## ScSbO4 in Cmmm, no. 65, temperature: 300
r2SCAN results
lattice thermal conductivity along [001] at 300 K obtained by solving the BTE with r2SCAN force constants: 51.17 W/(m K)

## Rb3Ba4AgHf4Nb4O24 in P-43m, no. 215, temperature: 300
r2SCAN results
lattice thermal conductivity along [001] at 300 K obtained by solving the BTE with r2SCAN force constants: 3.77 W/(m K)

## Zn3BeS4 in P6_3mc, no. 186, temperature: 300
r2SCAN results
lattice thermal conductivity along [001] at 300 K obtained by solving the BTE with r2SCAN force constants: 19.37 W/(m K)
lattice thermal conductivity enhancement on isotopic purification at 300 K (r2SCAN): 6.1 %

## GaSiAsSe in P-6m2, no. 187, temperature: 300
r2SCAN+D4 results
lattice thermal conductivity along [001] at 300 K obtained by solving the BTE with r2SCAN force constants: 1.17 W/(m K)

## BiIrS in P213, temperature: 300
r2SCAN+rVV10 results
lattice thermal conductivity along [001] at 300 K obtained by solving the BTE with r2SCAN force constants: 18.53 W/(m K)

## WO3 in P6, no. 168, temperature: 300
r2SCAN results
lattice thermal conductivity along [001] at 300 K obtained by solving the BTE with r2SCAN force constants: 9.10 W/(m K)

## MgAl2SiAs4 in P-42m, temperature: 300
r2SCAN results
lattice thermal conductivity along [001] at 300 K obtained by solving the BTE with r2SCAN force constants: 40.30 W/(m K)

## Tl4Si2Te5Se in P2_1, no. 4, temperature: 300
r2SCAN+rVV10 results
lattice thermal conductivity along [001] at 300 K obtained by solving the BTE with r2SCAN force constants: 0.22 W/(m K)

## Mg5Al6O14 in P-1, no. 2, temperature: 300
r2SCAN results
lattice thermal conductivity along [001] at 300 K obtained by solving the BTE with r2SCAN force constants: 11.33 W/(m K)

## Ge9O3N10 in P2_1/m, no. 11, temperature: 300
r2SCAN results
lattice thermal conductivity along [001] at 300 K obtained by solving the BTE with r2SCAN force constants: 8.41 W/(m K)

## Ba2LaAgHf4O12 in Pm, no. 6, temperature: 300
r2SCAN results
lattice thermal conductivity along [001] at 300 K obtained by solving the BTE with r2SCAN force constants: 1.86 W/(m K)

## LaSbSiO6 in P6_322, no. 182, temperature: 300
r2SCAN results
lattice thermal conductivity along [001] at 300 K obtained by solving the BTE with r2SCAN force constants: 10.28 W/(m K)

## Ca2HfO4 in Pbam, no. 55, temperature: 300
r2SCAN results
lattice thermal conductivity along [001] at 300 K obtained by solving the BTE with r2SCAN force constants: 14.85 W/(m K)

## Ba4ZrN4 in P-1, temperature: 300
r2SCAN results
lattice thermal conductivity along [001] at 300 K obtained by solving the BTE with r2SCAN force constants: 1.08 W/(m K)

## Cs2K2PdPtC4 in P4_12_12, no. 92, temperature: 300
r2SCAN results
lattice thermal conductivity along [001] at 300 K obtained by solving the BTE with r2SCAN force constants: 0.42 W/(m K)

## Cs3InSb2 in Immm, no. 71, temperature: 300
r2SCAN+rVV10 results
lattice thermal conductivity along [001] at 300 K obtained by solving the BTE with r2SCAN force constants: 0.35 W/(m K)

## LaPaO4 in R-3m, no. 166, temperature: 300
r2SCAN results
lattice thermal conductivity along [001] at 300 K obtained by solving the BTE with r2SCAN force constants: 9.69 W/(m K)

## VOF3 in I4_1/a, no. 88, temperature: 300
r2SCAN results
lattice thermal conductivity along [001] at 300 K obtained by solving the BTE with r2SCAN force constants: 0.61 W/(m K)

## chalcopyrite MgSiP2 in I-42d, no. 122, temperature: 300
r2SCAN results
lattice thermal conductivity along [001] at 300 K obtained by solving the BTE with r2SCAN force constants: 26.07 W/(m K)

## ZnSiN2 in I-42d, no. 122, temperature: 300
r2SCAN results
lattice thermal conductivity along [001] at 300 K obtained by solving the BTE with r2SCAN force constants: 57.77 W/(m K)
lattice thermal conductivity enhancement on isotopic purification at 300 K (r2SCAN): 4.7 %

## GaO in Pnnm, no. 58, temperature: 300
r2SCAN results
lattice thermal conductivity along [001] at 300 K obtained by solving the BTE with r2SCAN force constants: 29.48 W/(m K)

## CuAuInAlTe4 in I-4, temperature: 300
r2SCAN results
lattice thermal conductivity along [001] at 300 K obtained by solving the BTE with r2SCAN force constants: 0.51 W/(m K)

## CuAuGa2Te4 in Pc, no. 7, temperature: 300
r2SCAN results
lattice thermal conductivity along [001] at 300 K obtained by solving the BTE with r2SCAN force constants: 1.15 W/(m K)

## SrPb3Dy2Ta2O12 in P21, temperature: 300
r2SCAN results
lattice thermal conductivity along [001] at 300 K obtained by solving the BTE with r2SCAN force constants: 1.28 W/(m K)

## AlSbO4 in I4_1md, no. 109, temperature: 300
r2SCAN results
lattice thermal conductivity along [001] at 300 K obtained by solving the BTE with r2SCAN force constants: 31.19 W/(m K)

## spinel MgCo2O4, temperature: 300, grain: 2000
r2SCAN results
lattice thermal conductivity along [001] at 300 K obtained by solving the BTE with r2SCAN force constants: 64.19 W/(m K)

## coesite (SiO2), temperature: 300
r2SCAN results
lattice thermal conductivity along [001] at 300 K obtained by solving the BTE with r2SCAN force constants: 10.35 W/(m K)
measured: SiO2 (P3121): thermal conductivity = 10.5 W/(m K) (along c, 295 K, beam-offset frequency-domain thermoreflectance)

## YbMgB24C4 in Imm2, no. 44, temperature: 300
r2SCAN results
lattice thermal conductivity along [001] at 300 K obtained by solving the BTE with r2SCAN force constants: 37.65 W/(m K)

## Al2SnO5 in Cm, temperature: 300, grain: 20
r2SCAN results
lattice thermal conductivity along [001] at 300 K obtained by solving the BTE with r2SCAN force constants: 18.57 W/(m K)

## NaNbO2 in P6_3/mmc, no. 194, temperature: 300
r2SCAN results
lattice thermal conductivity along [001] at 300 K obtained by solving the BTE with r2SCAN force constants: 8.78 W/(m K)

## GaAlF6 in R-3, temperature: 300
r2SCAN results
lattice thermal conductivity along [001] at 300 K obtained by solving the BTE with r2SCAN force constants: 15.60 W/(m K)

## ZnCrO4 in Cmcm, temperature: 300
r2SCAN results
lattice thermal conductivity along [001] at 300 K obtained by solving the BTE with r2SCAN force constants: 3.72 W/(m K)
lattice thermal conductivity enhancement on isotopic purification at 300 K (r2SCAN): 1.1 %